First-principles data

hexagonal Zr3O in #182, (0001) facet by r2SCAN => adsorption energy of intact NH3 (r²SCAN) -1.05 eV
hexagonal LiI by r2SCAN+rVV10 => V/N 32 Å^3/atom [lab value: LiI (Fm-3m): volume = 27.00 Å³/atom (diffraction)]
monoclinic CoV2Se4 in #12 by r2SCAN => equilibrium crystal shape (ECS) elongation 1.13, degree of flatness of the equilibrium particle shape 1.33, Wulff area ratio A_{hkl}/A_total for the dominant form 44 %, weighted surface energy of the Wulff shape 0.47 J/m², E_f of a 5 nm nanoparticle -0.713 eV atom⁻¹, sphericity of the equilibrium crystal shape 0.84
tetragonal Ag2HgGeSe4 in #121, (103) facet by r2SCAN+rVV10 => γ_surf 0.4 J/m²
monoclinic FeTaTe2 in #14 by r2SCAN+rVV10 => theoretical density 8.69 g/cm3, energy above the convex hull of competing phases 47 meV/atom, E_coh 4.84 eV atom⁻¹, DOS at the Fermi level 0.25 per eV per atom
monoclinic Cu16Zn8HfSi7S32 in #8 by r2SCANh => E_form -0.8 eV atom⁻¹
monoclinic Gd(SO4)F in #14 by an estimate of Ce³⁺'s light (PBEsol ΔSCF and a learned potential's force constants) => predicted Stokes shift ΔS of the Ce³⁺ activator 0.38 eV, estimated bandwidth of each component of the Ce³⁺ emission doublet at 300 K 245 meV
trigonal K2VS2F in #164 by r2SCAN => K0 50 GPa
ReBe16Sn15As32 in P-4 by r2SCANh => theoretical density 5.31 g/cm3, energy above the convex hull of competing phases 37 meV/atom
Cs4SrSn3Se9 in R3 by r2SCAN+rVV10 => net spin moment 0.0 μB per atom
half-Heusler LiGaSn, (310) facet by r2SCAN => workfunction 3.8 eV
orthorhombic KCaBr3 in #62, (001) facet by r2SCAN+rVV10 => γ_surf 0.3 J/m²
NaCl-type YP by r2SCAN => V/N 23 Å^3/atom [lab value: volume = 22.69 Å³/atom (diffraction)]
Ag13Ga5 in Pm, interstitial H by r2SCAN => E_bind (single H interstitial) -0.73 eV, relaxation volume of one H interstitial 3.3 Å³, net spin moment change of the simulation cell after inserting one hydrogen atom 0.00 Bohr magnetons
triclinic Li2NiW2O8 in #2, (01-1) facet, on: cation by r2SCAN+U => E_ads(H2O) on a metal or metalloid ion -1.24 eV, E_ads(NH3) on a metal or metalloid ion -1.08 eV, relative energy of adsorption ΔEad(H2O) − ΔEad(NH3) at a surface metal or metalloid ion -0.16 eV
hexagonal Gd3Ni7B2 in #194 by r2SCAN => G 70 GPa, Young's modulus 180 GPa
LuCuO3 in Pnma by HSE06 => theoretical minimum direct band gap 1.83 eV, theoretical density 8.66 g/cm3, energy above the convex hull of competing phases 122 meV/atom
olivine LiScGeO4 by r2SCAN+rVV10 => V/N 11 Å^3/atom
monoclinic Bi2In3S7 in #12 by HSE06 with spin-orbit coupling => theoretical band-gap energy 1.4 eV
Y2CoC in Immm by r2SCAN+rVV10 => barrier height for layer gliding 20.31 meV/Å², sliding barrier ΔE_slide (larger value if there are two inequivalent gaps) 20.31 meV/Å²
orthorhombic La3Mg4In4 in #71 by r2SCAN => E_form -0.5 eV atom⁻¹
orthorhombic ordered Sn0.125Ge0.875O2 in #47, (110) facet by r2SCAN => γ_surf 1.2 J/m²
orthorhombic HfNbB3 in #63, (010) facet by r2SCAN (remark: on (010), O nearest to Nb, H to B) => r2SCAN H2O* dissociation barrier 0.11 eV, transition-state energy ETS for dissociative adsorption of H2O (r²SCAN) -1.011 eV
hexagonal Y3HfSb5 in #193 by r2SCAN+rVV10 => V/N 26 Å^3/atom
monoclinic NaBa2Cu3S5 in #12 by r2SCAN => theoretical density 4.59 g/cm3, energy above the convex hull of competing phases 34 meV/atom, E_coh 4.07 eV atom⁻¹
monoclinic CuGaTeS in #9, (20-1) facet by r2SCAN => γ_surf 0.4 J/m²
Ho4CdS2 in Cmcm by r2SCAN => G 37 GPa, Young's modulus 96 GPa
orthorhombic Ba2AlSi in #38 by r2SCAN (remark: the magnetic order is undecided) => net spin moment 0.2 μB per atom
rhombohedral Mg16Zr32BN15 in #166, no spin by r2SCAN => V/N 18 Å^3/atom
monoclinic LiTa3O8 in #14, molybdenum substituting for tantalum by r2SCAN, against HSE06's band edges => EC − ED 1.71 eV, acceptor level position above Ev 3.92 eV, ionisation energy of the defect's deepest level with respect to the closer band edge 1.71 eV
CeZr6O14 in Pmm2 by r2SCAN+rVV10 => net spin moment 0.0 μB per atom
MgBeSi2P4 in I-4 by HSE06 => theoretical band-gap energy 2.0 eV